DFT results

| formula | symmetry | theory | result | lab value |
|---|---|---|---|---|
| wurtzite CdO | - | HSE06 hybrid DFT | theoretical minimum vertical gap between the valence and conduction bands 1.10 eV; calculated density 6.54 g/cm3; energy relative to competing phases 15 meV/atom | CdO (cubic, Fm-3m): density = 8150 kg/m³ (298 K); CdO (rocksalt, Fm-3m): smallest direct gap = 2.3 eV (optical band gap) |
| wurtzite ZnTe | - | HSE06 hybrid DFT | theoretical minimum vertical gap between the valence and conduction bands 2.18 eV; calculated density 5.51 g/cm3; energy relative to competing phases 5 meV/atom | ZnTe (P63mc): band gap = 2.3 eV (nanostructure, micro-photoluminescence of single nanowires at room temperature); ZnTe (sphalerite type, F-43m): density = 5.641 g/cm³ (298 K, X-ray diffraction) |
| AlNbO4 | F-43m | r2SCAN meta-GGA | theoretical minimum vertical gap between the valence and conduction bands 5.68 eV | - |
| hexagonal potassium strontium phosphide (K2SrP6) | P6/mmm | HSE06 hybrid DFT | theoretical minimum vertical gap between the valence and conduction bands 1.64 eV | - |
| trigonal GaSeCl | P3m1 | HSE06+D3 | theoretical minimum vertical gap between the valence and conduction bands 3.36 eV; calculated density 4.02 g/cm3; energy relative to competing phases 10 meV/atom | GaSeCl (phase not stated): density = 3.54 g/cm³ |
| trigonal InSeI | P3m1 | optB86b-vdW | theoretical minimum vertical gap between the valence and conduction bands 0.15 eV | - |
| Na5Li3Nb8O24 | R-3 | r2SCAN meta-GGA | theoretical minimum vertical gap between the valence and conduction bands 4.48 eV | - |
| PbAu2(CN)4 | I4/mmm | HSE06 hybrid DFT | theoretical minimum vertical gap between the valence and conduction bands 1.66 eV | - |
| orthorhombic ScO(OH) | Cmc2_1 | HSE06+D3 | theoretical minimum vertical gap between the valence and conduction bands 6.35 eV; calculated density 3.15 g/cm3; energy relative to competing phases 15 meV/atom | ScO(OH) (orthorhombic, Cmcm): density = 3020 kg/m³ |
| triclinic GeBr5Cl | P1 | rev-vdW-DF2 | theoretical minimum vertical gap between the valence and conduction bands 1.90 eV | - |
| half-Heusler TiPdSn | F-43m | HSE06 hybrid DFT | theoretical minimum vertical gap between the valence and conduction bands 1.67 eV | - |
| half-Heusler LuPtSb | F-43m | HSE06 hybrid DFT | theoretical minimum vertical gap between the valence and conduction bands 0.42 eV | - |
| Ge3Br2Cl4 | P-1 | HSE06 hybrid DFT | theoretical minimum vertical gap between the valence and conduction bands 3.52 eV | - |
| Ba4Ti3O10 | Fmm2 | HSE06 hybrid DFT | theoretical minimum vertical gap between the valence and conduction bands 4.08 eV | - |
| SrBeSbH | P3m1 | HSE06 hybrid DFT | theoretical minimum vertical gap between the valence and conduction bands 2.76 eV | - |
| rhombohedral lead bismuth sulfide (PbBi2S4) | R-3m | HSE06 hybrid DFT | theoretical minimum vertical gap between the valence and conduction bands 1.57 eV | - |